DFT results

* GeSi2O6 (C2), +2.4% biaxial strain in the (001) plane: GGA-PBEsol lattice constant a 8.866 angstrom, lattice parameter b 5.037 angstrom, length of lattice vector c 5.459 angstrom, theoretical density 3.062 g/cm^3, mean NN distance 1.636 angstrom, shortest Ge–X distance (X in the first shell) 1.741 angstrom
* Cs2TaNbO6 (Fm-3m): PBE0 calculated bandgap 3.41 eV
* Li2CdSiO4 (C222_1), uniaxial [001] strain of +0.5%: MACE-MPA-0 (machine-learned potential) strain energy per atom 0.087 meV/atom, uniaxial normal stress (compression negative) 0.457 GPa
* SnSiO3 (P2/c): r2SCAN+rVV10 conduction-band effective mass 0.36 mₑ
* GeSi3C3Sn (Cm), +0.75% biaxial strain in the (001) plane: r²SCAN calculated bandgap 0.00 eV
* TaZrS4 (P2/m): PBE+D3(BJ) atomic volume 19.9 A^3/atom
* InGa3Te4 (P3m1), -1% uniaxial strain along [1-100]: MACE-MPA-0+D3(BJ) (machine-learned potential) strain energy per atom 0.531 meV/atom, uniaxial normal stress (compression negative) -0.561 GPa
* Ca3In2As4 (Pnnm): GGA-PBEsol atomic volume 25.1 A^3/atom
* Li2PtH4 (I4/mmm): GGA-PBE atomic volume 9.6 A^3/atom
* atokite (Pd3Sn): PET-OMAD-S (machine-learned potential) isotropic shear modulus μ (Hill approximation) 63.54 GPa, polycrystalline Young's modulus (Hill) 169.4 GPa, stiffness matrix element C11 235.3 GPa, stiffness matrix element C12 136.1 GPa, stiffness matrix element C44 75.02 GPa, Hill-averaged Poisson ratio 0.333
* NbNi9Al2 (P4/mmm): WC calculated bandgap 0.00 eV
* InS (indium monosulfide) (I4/mcm), uniaxial [110] strain of +2.25%: r²SCAN atomic volume 25.9 A^3/atom; vs observed: unstrained InS (Pnnm): volume 23.29 Å³/atom (diffraction)